First-principles data

| formula | symmetry | case | method | remark | result | measured |
|---|---|---|---|---|---|---|
| S7SnZn6 | R3m, #160 | - | r²SCAN | - | median of the energy distribution of optical transitions 6.097 eV | - |
| BeCu2GeS4 | I-4, #82 | - | r²SCAN | - | median of the energy distribution of optical transitions 5.457 eV | - |
| N | Immm, #71 | at a pressure of 3 GPa | r2SCAN+D3(BJ) | - | median of the energy distribution of optical transitions 11.21 eV | - |
| SeO2 | P42/mbc | at 4.5 GPa | rev-vdW-DF2 | - | median of the energy distribution of optical transitions 6.280 eV | - |
| fergusonite LuNbO4 | C2/c, #15 | +4.5% (001) biaxial strain | r²SCAN | - | median of the energy distribution of optical transitions 8.739 eV | - |
| hexagonal LiO | P63/mmc | +0.75% uniaxial strain along [1-100] | r²SCAN | - | median of the energy distribution of optical transitions 10.47 eV; strain-induced change in total energy -0.048 meV per atom; axial stress under uniaxial loading (tensile positive) 1.368 GPa | - |
| α-O5V2 | - | - | rev-vdW-DF2 | - | median of the energy distribution of optical transitions 4.817 eV | - |
| BaGe2O3 | C2/c, #15 | at a pressure of 2 GPa | r²SCAN | - | median of the energy distribution of optical transitions 6.110 eV | - |
| α-GeS | - | +1.8% [010]/[001] shear strain | DFT-LDA | - | median of the energy distribution of optical transitions 3.805 eV; hole effective mass (harmonic mean over directions) 1.122 m₀ | unstrained GeS (orthorhombic layered, Pnma): hole mass = 2.44 m_e (along c, 77 K, ARPES) |
| Xe | Fm-3m, #225 | - | DD-r2SCANH | doubtful: the result may owe much to the strain of another method's geometry | median of the energy distribution of optical transitions 14.06 eV | - |
| CuNbO3 | P21/c, #14 | -2% (001) biaxial strain | r²SCAN | - | median of the energy distribution of optical transitions 3.875 eV; strain-induced change in total energy 7.534 meV per atom; avg. in-plane stress (+ = tension) -5.317 GPa | - |
| Li4CdN2 | C2/m | -1.2% biaxial strain in the (0001) plane | HSE06+BSE | - | median of the energy distribution of optical transitions 4.145 eV | - |
| Au2K2Te4Zr | C222, #21 | - | TASK | - | median of the energy distribution of optical transitions 4.206 eV | - |
| Ca3In3O14Sn2V | P321, #150 | - | GGA-PBEsol | doubtful: two programs disagree under PBEsol | median of the energy distribution of optical transitions 5.896 eV | - |
| Li2MgS4Si | I-42m, #121 | - | GGA-PBEsol | - | median of the energy distribution of optical transitions 7.008 eV | - |
| HfMg4O8Si | P3m1, #156 | - | GGA-PBEsol | - | median of the energy distribution of optical transitions 10.04 eV | - |